Q: What does GGA-PBEsol give for AlVO4 [P-421m]?
A: The formation enthalpy is -2.45 eV/atom.

Task: estimate the MACE-MPA-0 (machine-learned potential) result for ordered Ga$_{0.5}$Al$_{1.5}$O$_{3}$ [Pm, No. 6].
Answer: formation enthalpy -2.75 eV/atom

Q: What does PET-MAD-S 1.6 (machine-learned potential) give for ordered Sr$_{0.5}$Ca$_{0.5}$F$_{2}$ [P4/mmm, No. 123]?
A: The formation enthalpy is -4.26 eV/atom.

Task: estimate the vdW-DF2 result for CdBa$_{2}$B$_{6}$O$_{12}$ [R$\bar{3}$, No. 148] (remark: doubtful: it includes the strain energy of another functional's geometry).
Answer: formation enthalpy -2.86 eV/atom

As measured, AgSbS2 (phase not stated) has a formation enthalpy of -103 kJ/mol, or -0.267 eV/atom (298 K, EMF).
Task: estimate the GGA-PBE result for monoclinic AgSbS$_{2}$ [C2/c, No. 15].
Answer: formation enthalpy -0.20 eV/atom

Q: What does GGA-PBE give for ordered HgSnSe$_{0.5}$Te$_{1.5}$ [P4/mmm, No. 123]?
A: The formation enthalpy is -0.17 eV/atom.

Task: estimate the DFT-LDA result for ordered Si$_{0.5}$Ge$_{0.5}$ [P6$_{3}$/mmc, No. 194].
Answer: formation enthalpy 0.35 eV/atom

Q: What does GGA-PBE give for CrMn$_{2}$CP [Cmcm, No. 63]?
A: The formation enthalpy is -0.24 eV/atom.

Q: What does PET-OMAD-S (machine-learned potential) give for TaZrSi$_{2}$ [Pmc2$_{1}$, No. 26]?
A: The formation enthalpy is -0.77 eV/atom.

Q: What does PBE+D3 give for ordered InGa$_{0.5}$Al$_{0.5}$S$_{3}$ [R3, No. 146]?
A: The formation enthalpy is -0.80 eV/atom.

Q: What does r2SCAN meta-GGA give for AlInMg$_{3}$O$_{6}$ [R3m, No. 160] (remark: doubtful: it includes the strain energy of another functional's geometry)?
A: The formation enthalpy is -2.54 eV/atom.

Q: What does GGA-PBE give for Pd$_{9}$Cr$_{2}$Zr [I4/mmm, No. 139]?
A: The formation enthalpy is -0.32 eV/atom.

Q: What does DFT-LDA give for TaTiGe$_{2}$Si$_{2}$ [C2, No. 5] (remark: doubtful: it includes the strain energy of another functional's geometry)?
A: The formation enthalpy is -0.49 eV/atom.

Task: estimate the PET-OMat-S (machine-learned potential) result for InTh$_{2}$ [I4/mcm, No. 140].
Answer: formation enthalpy -0.20 eV/atom

Q: What does MS2 give for Pt$_{3}$PbS$_{4}$ [Pmmm, No. 47] (remark: doubtful: it includes the strain energy of another functional's geometry)?
A: The formation enthalpy is -0.21 eV/atom.

Task: estimate the SevenNet-0 (machine-learned potential) result for Hf3TiO8 [I-42m].
Answer: formation enthalpy -3.43 eV/atom

Q: What does GGA-PBEsol give for Cr3Ge2 [P-6m2]?
A: The formation enthalpy is 0.03 eV/atom.

Task: estimate the rev-vdW-DF2 result for YGa3Al2N6 [Cm].
Answer: formation enthalpy -1.03 eV/atom

Task: estimate the r2SCAN meta-GGA result for Al$_{4}$Ni$_{3}$ [C2/m, No. 12] (remark: doubtful: it includes the strain energy of another functional's geometry).
Answer: formation enthalpy -0.52 eV/atom

Q: What does PET-MAD-S 1.6 (machine-learned potential) give for WAs [I4$_{1}$md, No. 109]?
A: The formation enthalpy is 0.17 eV/atom.

Q: What does PET-OMat-S (machine-learned potential) give for Al$_{3}$BN$_{4}$ [P3m1, No. 156]?
A: The formation enthalpy is -1.17 eV/atom.

Task: estimate the GGA-PBEsol result for RbSbP$_{2}$ [Fd$\bar{3}$m, No. 227].
Answer: formation enthalpy 0.61 eV/atom

Q: What does PET-OMAD-S (machine-learned potential) give for HgCd$_{2}$BeTe$_{4}$ [Pm, No. 6]?
A: The formation enthalpy is -0.28 eV/atom.

Task: estimate the WC result for GeSiO4 [P21] (remark: doubtful: it includes the strain energy of another functional's geometry).
Answer: formation enthalpy -2.18 eV/atom

Experimentally, SrZrO3 (orthorhombic perovskite, Pnma) has a formation enthalpy of -1768 kJ/mol (powder, 298.15 K, emf third-law analysis combined with binary oxide data).
Task: estimate the GGA-PBEsol result for tetragonal SrZrO3 [I4/mcm].
Answer: formation enthalpy -3.41 eV/atom

Task: estimate the GGA-PBEsol result for Sr$_{4}$La [R$\bar{3}$m, No. 166].
Answer: formation enthalpy 0.09 eV/atom

Task: estimate the PBE+D3(BJ) result for Au2SO4 [Fddd] (remark: doubtful).
Answer: formation enthalpy -0.61 eV/atom

Task: estimate the PBE+D3(BJ) result for Al$_{4}$Ga$_{3}$As$_{7}$ [R3m, No. 160] (R3m atomic arrangement with 14% mixed pairs) (remark: doubtful: it includes the strain energy of another functional's geometry).
Answer: formation enthalpy -0.36 eV/atom

Task: estimate the GGA-PBEsol result for NbAgOH$_{3}$ [P$\bar{1}$, No. 2] (remark: doubtful: it includes the strain energy of another functional's geometry).
Answer: formation enthalpy -0.45 eV/atom

Q: What does r2SCAN meta-GGA give for Cu$_{3}$Hf [P6$_{3}$/mmc, No. 194]?
A: The formation enthalpy is 0.03 eV/atom.

Task: estimate the GGA-PBE result for Ta$_{2}$ScLuO$_{8}$ [I$\bar{4}$, No. 82].
Answer: formation enthalpy -3.20 eV/atom

Task: estimate the SevenNet-0 (machine-learned potential) result for ordered Hf$_{0.2}$Zr$_{0.8}$Se$_{2}$ [I4/m, No. 87].
Answer: formation enthalpy -1.18 eV/atom